Computed values

* rhombohedral Sn$_4$AgCo$_2$ in R$\bar{3}$m: BLYP mean density of states in a window of roughly ±0.2 eV centred on E$_F$ 0.739 states/eV per atom
* cubic AlSrF$_6$ in Fm$\bar{3}$m, using the CaAlF$_6$ cell parameters: mBEEF mean density of states in a window of roughly ±0.2 eV centred on E$_F$ 1.552 states/eV per atom
* trigonal Pd$_2$TaP$_2$ in P$\bar{3}$m1: r²SCAN mean density of states in a window of roughly ±0.2 eV centred on E$_F$ 0.446 states/eV per atom, orientationally averaged unscreened plasma frequency 5.135 eV, ω$_p$ (basal plane) 4.956 eV, Drude plasma energy ħω_p along the c axis 5.477 eV, ρ × λ (directional average) 11.69 10⁻¹⁶ Ω m², ρ$_{0λ}$ within the basal plane 12.27 10⁻¹⁶ Ω m²
* hexagonal InZnTi$_4$N$_2$ in P$\bar{6}$m2: BLYP mean density of states in a window of roughly ±0.2 eV centred on E$_F$ 0.501 states/eV per atom
* tetragonal Au$_2$ScYMg in I$\bar{4}$m2: r²SCAN mean density of states in a window of roughly ±0.2 eV centred on E$_F$ 0.826 states/eV per atom
* tetragonal GaV$_4$Ge in P4/mmm: vdW-DF-cx mean density of states in a window of roughly ±0.2 eV centred on E$_F$ 0.781 states/eV per atom
* Mn3ZnC in Pm-3m, +2.4% biaxial strain in the (110) plane: GGA-PBEsol mean density of states in a window of roughly ±0.2 eV centred on E$_F$ 0.791 states/eV per atom, spin polarisation in the vicinity of the Fermi level -14.36 %, max. atomic spin moment m$_s$ 2.110 Bohr magnetons, average in-plane stress (tensile positive) 4.877 GPa; vs measured: unstrained Mn3ZnC (Pm-3m): ordered moment = 1.3 μB (powder, for Mn, 295 K, neutron diffraction)
* orthorhombic Sn$_2$Ni$_3$Cu$_3$ in Fmmm, ε$_{biax}$ = -1.5% in the (100) plane: HSE mean density of states in a window of roughly ±0.2 eV centred on E$_F$ 0.377 states/eV per atom, strain energy per atom 3.449 meV/atom, average in-plane stress (tensile positive) -2.926 GPa
* trigonal Sb$_3$AlN$_3$P in P3m1, using the In$_3$AlN$_3$P cell parameters: r²SCAN mean density of states in a window of roughly ±0.2 eV centred on E$_F$ 0.322 states/eV per atom
* tetragonal IrMo$_2$Si$_3$ in P4/mmm: BEEF-vdW mean density of states in a window of roughly ±0.2 eV centred on E$_F$ 0.637 states/eV per atom
* rhombohedral ordered Sn$_{0.5}$Ge$_{0.2}$Si$_{0.3}$ in R3m, 1 GPa: GGA-PBEsol mean density of states in a window of roughly ±0.2 eV centred on E$_F$ 0.194 states/eV per atom
* orthorhombic NiPtFe$_4$ in Cmmm: LDA mean density of states in a window of roughly ±0.2 eV centred on E$_F$ 1.112 states/eV per atom, spin polarisation in the vicinity of the Fermi level 17.88 %, max. atomic spin moment m$_s$ 2.398 Bohr magnetons